Simulation summary

CdGa4Sb4Te (R3m) / DFT-HSE06 / theoretical Eg (direct) 0.667 eV [experiment: CdGa4Sb4Te (alloy, F-43m): band gap 0.8 eV (300 K, handbook value)]
Ca4Cd4SiGe3 (I4mm) / MS0 (remark: doubtful) / mean density of states in a window of roughly ±0.4 eV centred on EF 0.208 states/eV per atom
D019 Fe3Ga / HISS (remark: doubtful; without LO-TO splitting) / ω_max(Γ) 287 1/cm
lithium cesium sulfate (F-43m) / AFQMC / cohesive energy per atom 4.404 eV/atom